First-principles data

When Hf3Co2Au3 (P-62m) is calculated with r²SCAN, the mean atomic volume is 17 Å³/atom.

When FeAl15Ge16O48 (No. 149) is calculated with r²SCAN, the mean atomic volume is 12 Å³/atom.

When antifluorite Mg2Pb is calculated with r²SCAN, the mean atomic volume is 26 Å³/atom. When it is measured, the volume is 26.38 Å³/atom (293 K, diffraction).

We ran r²SCAN+rVV10 on Ag2ZnSnSe2S2 (No. 1) and found that its mean atomic volume is 24 Å³/atom.